At the r²SCAN level, NiGe (space group P6$_3$/mmc, no. 194) shows an average volume per atom of 13.8 Å³/atom. Experimentally, NiGe (Pnma) has a volume of 13.40 Å³/atom (diffraction).